Simulation summary

* tetragonal Ca1 P1 Ru2 Si1 (I4mm), at the lattice parameters of SrRu2SiP: HISS+SOC DOS near E_F (about ±0.2 eV) 0.383 states/eV per atom
* tetragonal In1 Ni2 Pd1 (P4/mmm): HSE03 (remark: doubtful: it relaxed to a cell whose proportions differ from the given one's by over 8%) frequency of the lowest Γ-point optical mode (negative values denote imaginary frequencies) 106.0 cm^-1
* NbNi (Pmma): GGA-PBEsol heat of formation -0.17 eV/atom; vs lab value: Nb6.5Ni6.5 (alloy, R-3m): formation enthalpy = -293.8 kJ/mol (calorimetry)
* rhombohedral Cd2 Pd3 Si1 (R-3m): r²SCAN DOS near E_F (about ±0.4 eV) 0.270 states/eV per atom, ω_max(Γ) of the simulation cell 407.6 cm^-1